Task: estimate the HSEsol result for Al5Mo (#155).
Answer: compression modulus 134 GPa

Task: estimate the r2SCAN+rVV10 result for SnTi2S6 (#164).
Answer: harmonic mean of the directional hole effective masses 0.267 mₑ

Task: estimate the DFT (r2SCAN) result for NaAs3O4I2 (Amm2).
Answer: effective mass of electrons 0.32 mₑ

Task: estimate the DFT (PBEsol) result for Co4Ir3 (#160) (-1% uniaxial strain parallel to [1-100]).
Answer: net magnetic moment μ 0.95 μB per atom

Task: estimate the DFT (r2SCAN) result for Cu2AsCl (#156) (at p = 1.5 GPa).
Answer: lattice constant a 3.356 Å, length of lattice vector c 6.871 Å, volumetric mass density 5.884 g/cm³, ⟨dNN⟩ 2.354 Å, d_min(Cl–first shell) 2.242 Å and maximum distance from Cl to its first-shell neighbors 2.493 Å

Task: estimate the HISS+SOC result for Bi2AuCuTe6 (#8) (remark: doubtful: the gap is so narrow that the bands may be crossed or inverted).
Answer: calculated direct gap Eg,dir 0.230 eV

Q: What does DFT (PBEsol) give for ScAuTe2 (#122)?
A: The effective mass of electrons is 0.64 mₑ.

Q: What does DD-PBE0 give for SnAg2Cl6 (#148) ((0001)-plane biaxial strain: -1%)?
A: The calculated direct gap Eg,dir is 4.029 eV.

Task: estimate the DFT (r2SCAN) result for CuPtBa2 (#38).
Answer: compression modulus 30 GPa

Q: What does hybrid DFT (HSE06) give for Cu2CdSiTe4 (Aem2)?
A: The calculated band gap Eg is 1.23 eV.

Q: What does PBEsol+DMFT give for Pd9CoFe2 (#123)?
A: The maximum long-time d-shell magnetic moment in the paramagnetic phase is 2.978 μ_B and the largest instantaneous d-shell moment m_inst is 3.088 μ_B.

Task: estimate the BEEF-vdW result for ZrSc2Hg (#123) (lattice fixed to that of MgSc2Zr).
Answer: electronic density of states near the Fermi level (within about 0.2 eV) 1.157 states/eV per atom and average band velocity magnitude at EF 2.306 10⁵ m/s

Task: estimate the GW (G0W0 from PBE) result for NiSrSO6 (#149).
Answer: calculated band gap Eg 2.40 eV

Q: What does MACE-MPA-0+D3(BJ) (machine-learned potential) give for ordered Mg0.2Zn0.8O (#71)?
A: The lowest optical phonon frequency at Γ (imaginary shown as negative) is 120.7 1/cm.

Q: What does PET-OMat-S (machine-learned potential) give for CuMo2Nb3 (#123) (remark: without LO-TO splitting)?
A: The highest-frequency Γ mode without LO–TO splitting is 238 1/cm.

Task: estimate the DFT (r2SCAN) result for PtIr8 (#139).
Answer: average volume per atom 14.3 Å³ per atom

Q: What does SevenNet-l3i5 (machine-learned potential) give for Al2NiRu4W (#166)?
A: The GH is 64.60 GPa, the polycrystalline Young's modulus (Hill) is 177.2 GPa, the C11 is 344.7 GPa, the C12 is 183.6 GPa, the C13 is 164.2 GPa and the C33 is 354.0 GPa.

Task: estimate the PBEsol+SOC result for Co5MoCr2 (#65).
Answer: calculated band gap Eg 0.00 eV

As measured, N2 (Pa-3) has an optical gap of 8.5 eV (film, 6 K, VUV absorption).
Task: estimate the r2SCAN+D3(BJ) result for N (#167) (at p = 0.5 GPa) (remark: doubtful: the pseudopotential, basis or grid may have caused an error).
Answer: calculated direct gap Eg,dir 7.490 eV

Q: What does HISS give for C4H6Cl10Ge4 (#2) (+0.5% uniaxial strain parallel to [010])?
A: The calculated band gap Eg is 5.96 eV.

Task: estimate the PET-MAD-S 1.6 (machine-learned potential) result for Ga2Pt2ScAg (#164).
Answer: lowest optical phonon frequency at Γ (imaginary shown as negative) 44.25 1/cm

Q: What does HSE06+BSE give for Be2CdS3 (#9)?
A: The optical reflectance for 589 nm light is 19.27 % and the n(589 nm) is 2.565.

Q: What does r2SCAN+SOC give for TaTi3SiC2 (Cmcm)?
A: The electronic density of states near the Fermi level (within about 0.4 eV) is 0.385 states/eV per atom.

When C5H8NO3PS (P21/c) is measured, the volume is 10.47 Å³/atom (180 K, diffraction).
Task: estimate the rVV10 result for C5H8NO3PS (#14).
Answer: average volume per atom 10.2 Å³ per atom

Task: estimate the hybrid DFT (HSE06) result for AlNiMnNb (#216) (lattice fixed to that of NbMnIrAl).
Answer: net magnetic moment μ 0.85 μB per atom

Task: estimate the MACE-MPA-0 (machine-learned potential) result for Ga7N3As4 (#160).
Answer: lowest optical phonon frequency at Γ (imaginary shown as negative) 33.17 1/cm

Q: What does DFT (PBEsol) give for AuAg3O6 (#1)?
A: The average volume per atom is 12.6 Å³ per atom.

Q: What does MACE-MPA-0 (machine-learned potential) give for SnHg2Cu4GeSe8 (#38) (remark: without LO-TO splitting)?
A: The highest-frequency Γ mode without LO–TO splitting is 226 1/cm.

Task: estimate the DFT (r2SCAN) result for MnPdNi6 (P-6m2).
Answer: net magnetic moment μ 1.06 μB per atom

Q: What does DFT (r2SCAN) give for cubic ZnO2 (-1.5% uniaxial strain parallel to [111])?
A: The average volume per atom is 9.6 Å³ per atom.

Task: estimate the DFT (r2SCAN) result for VPd2Cu (Fmmm).
Answer: calculated band gap Eg 0.00 eV

Q: What does DFT (PBEsol) give for Nb5CoZn4 (P4/mmm)?
A: The compression modulus is 166 GPa.